Calculated properties

Within r²SCAN+rVV10, tetragonal Mo2B in I4/mcm is found to have a computed band gap Eg of 0.00 eV. When it is measured, the band gap is 0 eV (a metal, no gap).

Within mBEEF, BaSrIr2 in Pmc21 (remark: doubtful: it includes the strain energy of another functional's geometry) is found to have a ΔHf of -0.20 eV per atom.

Zr4C in Pm-3m, cubic was studied in HSE06, where its density of electronic states g(E) within roughly 0.4 eV on either side of the Fermi level equals 0.908 states/eV per atom.

Within PET-OMat-S (machine-learned potential), ordered HfTa0.5Nb0.5Mn2 in P4/mmm, tetragonal (1 + 1 superlattice) is found to have a V/N of 15.0 Å³ per atom.

Within AM05, Pd2NiPtSi2 in P21/m, monoclinic (2 + 2 superlattice) is found to have a computed band gap Eg of 0.00 eV.

Cu2O3 in Fdd2 was studied in r2SCAN, where its calculated density equals 5.929 g cm⁻³, its avg. NN distance rNN equals 1.823 Å, its length of lattice vector a equals 9.617 Å, its lattice parameter b equals 11.96 Å, its c-axis lattice parameter equals 3.412 Å and its average distance between Cu and its 4 nearest neighbours equals 1.853 Å.

Ti2MoCo in P4/mmm was studied in MVS, where its density of electronic states g(E) within roughly 0.4 eV on either side of the Fermi level equals 0.795 states/eV per atom, its spin polarization P close to the Fermi level equals 1.77 % and its highest spin magnetic moment among all atomic sites equals 1.091 μB.

Ni3Sb in P63/mmc, hexagonal was studied in PET-OMat-S (machine-learned potential), where its ΔHf equals -0.13 eV per atom. In experiments on Ni3Sb (δ, Pmmn), the formation enthalpy is -75.3 kJ/mol.

Li2Se2AsPS2 in Pm, monoclinic (2 + 2 superlattice) was studied in PBEsol, where its mean As NN distance equals 2.199 Å and its mean P NN distance equals 2.071 Å.

Y4PdPtAl2 in Pmm2, orthorhombic (1 + 1 superlattice) was studied in r2SCAN, where its average distance between Pd and its 2 nearest neighbours equals 2.683 Å.

ordered YSi0.5Ge0.5 in Amm2, orthorhombic (3 + 3 superlattice) was studied in r2SCAN, where its V/N equals 22.2 Å³ per atom.

Sr2InSi in Amm2, orthorhombic was studied in r²SCAN-L, where its reflectance R at λ = 589 nm equals 44.77 %, its index of refraction n for 589 nm light equals 3.120, its imaginary part of the refractive index at 589 nm equals 2.370, its index of refraction n for 193 nm light equals 1.054 and its imaginary part of the refractive index at 193 nm equals 1.651.

WPt4 in I4/m, tetragonal was studied in r2SCAN, where its ΔHf equals -0.27 eV per atom.

Within optB86b-vdW, α-AgGaO2 in R-3m (remark: doubtful) is found to have an orientationally averaged effective hole mass (harmonic average) of 0.692 m₀.

Within PBEsol, Ba4SbBiO in I4mm is found to have a ΔHf of -1.55 eV per atom.

Within PET-OMAD-S (machine-learned potential), Ta3Nb3GaPt in R3, rhombohedral (1 + 1 superlattice) is found to have a ΔHf of -0.32 eV per atom.

Within BEEF-vdW, 1T-TaSe2 in P-3m1 is found to have a V/N of 23.9 Å³ per atom. Measurements on TaSe2 (P63/mmc) find a volume of 21.58 Å³/atom (diffraction).

Within r2SCAN, TiNi2Al2 in R3m, rhombohedral (remark: doubtful: it includes the strain energy of another functional's geometry) is found to have a ΔHf of -0.27 eV per atom.

CaPd2SiP in I4mm, tetragonal was studied in MN15-L, where its density of electronic states g(E) within roughly 0.4 eV on either side of the Fermi level equals 0.389 states/eV per atom.

CoCuF4 in Cmmm (1 + 1 superlattice) was studied in r2SCAN, where its ΔHf equals -2.04 eV per atom.

Within r2SCAN, BaSrFeRuO6 in F-43m, cubic (1 + 1 superlattice) (remark: not the ground state; doubtful: two programs disagree under PBEsol) is found to have a net magnetization of 0.80 μB/atom.

Within PET-MAD-S 1.6 (machine-learned potential), LaPdAlGa in C2/m, monoclinic (2 + 2 superlattice) is found to have a bulk modulus B of 72 GPa.

ordered TiSe0.5S0.5 in P-6m2, hexagonal (1 + 1 superlattice) was studied in LDA, where its density of electronic states g(E) within roughly 0.4 eV on either side of the Fermi level equals 0.405 states/eV per atom.

Within MACE-MPA-0 (machine-learned potential), zinc silicon phosphide (ZnSiP2) in R3m, rhombohedral is found to have a V/N of 19.6 Å³ per atom.